Computed values

Crystal; Space group; Case; Theory; Volume [Å^3/atom]; experimental value
ordered Hf0.5Ti0.5SeTe; #10; -; optB88-vdW; 27.4; -
ordered In0.625Al0.375P; #160; -; PBEsol; 23.5; -
CoAgTe4; #10; at 1 GPa; TM; 23.6; -
ZnPt2Ga; I4/mmm; -; r2SCAN; 14.4; -
theta-Al2O3; C2/m; -1% biaxial strain in the (001) plane; LDA; 9.1; unstrained Al2O3 (C2/m): volume = 9.37 Å³/atom (diffraction)
ordered GaAs0.25P0.5Sb0.25; #82; -; BEEF-vdW; 23.9; -
Zr6NiIn2; #189; -; OFR2; 21.1; -
LiAuO2; Cmcm; -; PET-OMat-S (machine-learned potential); 13.2; -
InN; -; -2.4% [11-20] uniaxial strain; PET-MAD-S 1.6 (machine-learned potential); 15.4; unstrained InN (P63mc): volume = 15.39 Å³/atom (diffraction)
V2TaSn; #63; -; r2SCAN; 16.2; -
ScHfB4; #71; -; HISS; 9.8; -
cubic MgTi2O4; -; -; HSEsol; 10.5; -
ScPt2Zn; #139; -0.75% [100] uniaxial strain; MACE-MPA-0 (machine-learned potential); 16.0; -
HgCu4; I4/m; -; HSE06; 13.8; -
MgZnSe2; P-4m2; -; PBEsol; 24.2; -
ordered Mg0.5Hg0.5Te; #115; -; PET-OMAD-S (machine-learned potential); 33.9; -
AlB2; #191; -; r2SCAN; 8.4; -
Hf3N4; #166; -; mBEEF; 11.8; Hf3N4 (I-43d): volume = 10.75 Å³/atom (diffraction)
Ca2PtAu; #225; -; OFR2; 21.6; -
GaN; -; +2.4% [11-20] uniaxial strain; rMS-RPBEl; 11.7; unstrained GaN (P63mc): volume = 11.52 Å³/atom (diffraction)
ordered InAs0.5P0.25Sb0.25; #82; biaxially strained by +1% in the (001) plane; HSE06; 29.5; -
hexagonal Pd2Ge; #189; -; MS0; 14.6; -
TaCuSe2; #186; -; HISS; 18.5; -
Y2Sc6C; #225; -; SevenNet-0 (machine-learned potential); 24.6; -
AuCu2Zn; #123; -; PET-OMat-S (machine-learned potential); 14.0; -
LaPtP; I41md; -; PBEsol; 20.6; -
Ir2ZnAl; #225; -; LDA; 13.2; -
PbSi3; #12; -; PET-OMat-S (machine-learned potential); 24.8; -
Ca2PtIn; #123; -; PBEsol; 23.5; -
alpha-GeTe; #160; -; AM05; 26.4; GeTe (Fm-3m): volume = 27.16 Å³/atom (diffraction)
Ir2Ni4In2BC; #139; -; r2SCAN; 12.5; -
TaVCu6Zn4; #139; at 20 GPa; r²SCAN+SOC; 11.5; -